DFT results

Y2IrAgC (P4/mmm) / hybrid DFT (HSE06) / energy of formation: -0.65 eV per atom
Rb3CuI2 (Immm) / DFT (PBEsol) / lowest optical phonon at the zone centre (negative if imaginary): 34.10 cm⁻¹ / mean electronic relative permittivity: 3.371 / long-wavelength refractive index (mean over directions): 1.836
galena (PbS) (Fm-3m), -0.5% uniaxial strain along [110] / optB88-vdW / lowest optical phonon at the zone centre (negative if imaginary): 39.20 cm⁻¹
WMoVC3 (P-6) / DFT (PBEsol) / energy of formation: -0.20 eV per atom
delta-gallium oxide, pressure: 1.5 GPa / DFT (r2SCAN) / volume: 9.9 Å³ per atom [experiment: Ga2O3 (C2/m) at ambient pressure: volume = 10.44 Å³/atom (273 K, diffraction)]
BeZn3S2Se2 (Pm) / PET-MAD-S 1.6 (machine-learned potential) / bulk modulus: 71 GPa
LaSi2NbO8 (I-4m2) / DFT (r2SCAN) / elastic constant C33: 449.2 GPa / elastic constant C44: 55.80 GPa / Poisson's ratio (Hill average): 0.336 / longitudinal speed of sound in a polycrystal: 7.607 km/s / transverse speed of sound in a polycrystal: 3.779 km/s / elastic Debye temperature: 553.7 K
Al2Y (I4/mmm) / optB88-vdW / volume: 21.6 Å³ per atom
RuIrNi2Si8 (P4/mmm) / BLYP / energy of formation: -0.19 eV per atom
ordered Rb0.5Cs0.5CdAs (P-3m1) / TASK / mean electron mass: 0.06 electron masses
Ca2O2Br2Cl (Cm) / DFT (r2SCAN) / density: 3.186 g/cm³ / mean distance to the nearest neighbour: 2.292 Å / lattice constant a: 12.96 Å / lattice constant b: 4.310 Å / lattice constant c: 5.758 Å / β of the conventional cell: 94.61 °
ZrMoAl6 (P4/mmm) / DFT (LDA) / volume: 15.4 Å³ per atom
Ta2NbAsP2 (Amm2), uniaxial [001] strain of -1% / DFT (PBEsol) / density of states within about 0.2 eV of the Fermi level: 0.166 states/eV per atom / energy relative to the unstrained cell: 1.109 meV/atom / uniaxial stress, positive in tension: -2.155 GPa
Sc4Si3 (I-43d) / hybrid DFT (HSE06) / volume: 19.5 Å³ per atom
half-Heusler CuMgSb (F-43m) / LAK (remark: doubtful) / density of states within about 0.4 eV of the Fermi level: 0.105 states/eV per atom
ordered BaSe0.75Te0.25 (Pmmm), cell parameters taken from Pb4Se3Te / optB88-vdW / computed band gap: 1.20 eV
AgCuTl2S4 (I-42m), (001) plane strained biaxially by +3.6% / hybrid DFT (HSE06) / energy relative to the unstrained cell: 10.63 meV/atom / mean in-plane stress, positive in tension: 1.818 GPa
Ba2ZrSnO6 (P4/mmm) / DFT (r2SCAN) / energy of formation: -3.04 eV per atom
CdTiSO6 (P312) / PET-OMAD-S+D3(BJ) (machine-learned potential) / lowest optical phonon at the zone centre (negative if imaginary): 71.36 cm⁻¹
AgCuMgSnTe4 (I-4), uniaxial [001] strain of +2% / hybrid DFT (HSE06) / computed band gap: 0.86 eV
BaZrP2O8 (C2/m), cell parameters taken from BaGeP2O8 / M11 / computed band gap: 11.86 eV
Nb3IrPt2 (P4/mmm) / DFT (r2SCAN) / resistivity at 300 K: 16.4 μΩ cm
ordered Cd0.5Hg0.5Sn0.5Si0.5Bi2 (I-4) / DFT (r2SCAN) / density of states within about 0.4 eV of the Fermi level: 0.147 states/eV per atom / highest zone-centre vibration of the computed cell: 281.4 cm⁻¹ / energy of mixing from Hg2SnSiBi4 and Cd2SnSiBi4 in the I-4 structure: 1.455 meV/atom
InAl2P2Sb (Imm2) / PET-MAD-S 1.6 (machine-learned potential) / volume: 24.8 Å³ per atom
CaGeTe2 (P4/mmm) / DFT (LDA) / elastic Debye temperature: 257.4 K
CoPt2Pd2 (I4mm) / DFT (PBEsol) / elastic constant C13: 190.0 GPa / elastic constant C33: 313.0 GPa / elastic constant C44: 106.7 GPa / largest spin moment on one atom: 2.030 μB / Poisson's ratio (Hill average): 0.331 / longitudinal speed of sound in a polycrystal: 4.792 km/s
CuAgSO4 (I-4) / DFT (r2SCAN) (remark: doubtful: two programs disagree under PBEsol) / lattice constant c: 5.639 Å
lead dioxide (C2/m), pressure: 6 GPa / N12 / volume: 12.6 Å³ per atom [experiment: PbO2 (P42/mnm) at ambient pressure: volume = 13.88 Å³/atom (diffraction)]
Au2AgIn (C2/m) / DFT (PBEsol) / resistivity at 300 K: 7.6 μΩ cm
RbPtF6 (R-3m) / DFT (PBEsol) (remark: doubtful: the cell's symmetry or starting geometry may have kept it from a lower structure) / volume: 16.6 Å³ per atom
HfPdCuIn (F-43m), +4.5% (110) biaxial strain, out-of-plane dimension fixed / DFT (PBEsol) / lowest optical phonon at the zone centre (negative if imaginary): 68.26 cm⁻¹
ZrFe4Pd (F-43m) / DFT (r2SCAN) / density: 8.381 g/cm³ / mean distance to the nearest neighbour: 2.592 Å / lattice constant a: 6.936 Å / mean distance from the Zr site to its 16 nearest neighbours: 2.908 Å